Simulation summary

crystal & space group & system & functional & remark & result & experiment \\
\hline
Au1 Ti3 & I4/mmm & - & PBEsol & - & average DOS within approximately ±0.2 eV of the Fermi level 1.392 states/eV per atom; free-carrier plasma energy averaged over all directions 3.782 eV; intraband plasma energy for polarisation parallel to the basal plane 4.167 eV; c-axis Drude plasma frequency 2.860 eV; (ρλ)_avg over directions 9.055 10⁻¹⁶ Ω m²; ρλ perpendicular to the c-axis 7.836 10⁻¹⁶ Ω m² & - \\
Al2 Ga1 In3 Sb6 & P31m & -0.75% biaxial strain parallel to (0001) & LDA & - & elastic strain energy 1.199 meV/atom; direction-averaged in-plane stress σ$_{ip}$ (positive for tension) -0.846 GPa & - \\
Fe5 Pt1 & Cmmm & - & PBEsol & - & lowest optical-branch frequency at the BZ center (negative for an imaginary mode) 130.1 cm-1 & - \\
Ga2 Mg6 N1 & Fm$\bar{3}$m & - & HSE06 & without LO-TO splitting & highest Γ-point phonon frequency 487 cm-1 & - \\
ordered MgZr$_{1.5}$Ti$_{0.5}$O$_5$ & Cm & - & PBEsol & - & polycrystalline shear modulus in the Voigt-Reuss-Hill approximation 60.89 GPa; aggregate Young's modulus Y (VRH) 161.2 GPa; frequency of the highest optical mode at Γ in the computed cell 729.6 cm-1; mixing enthalpy with respect to Cmcm MgTi$_2$O$_5$ and Cmcm MgZr$_2$O$_5$ 12.86 meV/atom; ν$_{VRH}$ 0.324; longitudinal sound velocity v$_l$ (polycrystalline) 7.394 km s⁻¹ & - \\
Ag1 B1 Co2 O4 & I$\bar{4}$2m & - & r2SCAN & not the ground state & E$_f$ -1.39 eV/atom & - \\
Cs1 F5 Rb1 Sb1 & Amm2 & +1.6% biaxial strain parallel to (100) & PBEsol & - & lowest optical-branch frequency at the BZ center (negative for an imaginary mode) 16.54 cm-1; average high-frequency dielectric constant 2.436; n$_∞$ (orientational average) 1.561 & - \\
Hf1 V1 W1 & P4/nmm & - & HSE06 & - & atomic volume 17.0 Å^3/atom & - \\
Ge1 O8 S2 & C2/m & - & rVV10 & - & E$_f$ -1.24 eV/atom & - \\
tetragonal SiS$_2$ & I$\bar{4}$2d & -0.8% biaxial strain parallel to (001) & r2SCAN & - & lowest optical-branch frequency at the BZ center (negative for an imaginary mode) 126.3 cm-1; κ$_l$,avg (300 K) 15.01 W/m-K; κ$_L$ perpendicular to c at 300 K 13.38 W/m-K; lattice contribution to the c-axis thermal conductivity at 300 K 18.27 W/m-K; average κ$_L$ at 300 K (isotopically pure) 15.29 W/m-K & - \\
SrPtCuZn & R3m & +2.4% uniaxial strain along [1-100], other dimensions held & PET-OMat-S (machine-learned potential) & without LO-TO splitting & highest Γ-point phonon frequency 202 cm-1 & - \\
CaZn2In & P4/mmm & - & r2SCAN & - & atomic volume 21.4 Å^3/atom & - \\
F4 Tl2 V1 & I4/mmm & - & r2SCAN & without LO-TO splitting & highest Γ-point phonon frequency 462 cm-1 & - \\
K2NiF4-type Ca$_2$SiO$_4$ & - & under uniaxial strain of +2.4% in the [110] direction, other dimensions fixed & r2SCAN+D4 & - & total (electronic + ionic) dielectric constant 16.3 & - \\
Cr1 Cu1 O2 & Cmcm & - & optB86b-vdW+U+SOC & - & net magnetization 0.00 μB per atom & - \\
PdAu7 & Fm-3m & - & PBEsol & - & B$_0$ 180 GPa & - \\
tetragonal SrCuO$_2$ & - & +6.75% [110]/[001] shear strain & r2SCAN & without LO-TO splitting & highest Γ-point phonon frequency 514 cm-1 & unstrained SrCuO2 (Cmcm): highest zone-centre phonon 580 cm⁻¹ (single crystal, polarized far-infrared reflectivity fit) \\
HfAlSi & P3212 & - & HSE06 & doubtful: it includes the strain energy of another functional's geometry & E$_f$ -0.29 eV/atom & - \\
Sr2CaPbTe4 & P2/m & +1.5% uniaxial strain along [001] & RS-DDH & - & calculated E$_g$^dir 2.907 eV & - \\
HgSnN2 & I-42d & - & LAK & - & calculated E$_g$ 0.00 eV & - \\
Ge1 Mn2 & P6$_3$/mmc & -0.5% biaxial strain parallel to (0001) & OFR2 & - & atomic volume 12.3 Å^3/atom & - \\
ordered BeCd$_{0.5}$Zn$_{0.5}$TeSe & Pmm2 & - & PBEsol & - & polycrystalline shear wave velocity 2.296 km s⁻¹; θ$_D$ from the mean sound velocity 266.5 K & - \\
Ca2 Se4 Te1 Zn3 & Imm2 & - & HSE06 & - & calculated E$_g$^dir 2.037 eV & - \\
Mo1 S3 Ta1 Te1 & P3m1 & +2% biaxial strain parallel to (0001) & r2SCAN+D3(BJ) & doubtful: two programs disagree under rVV10 & net magnetization 0.13 μB per atom & - \\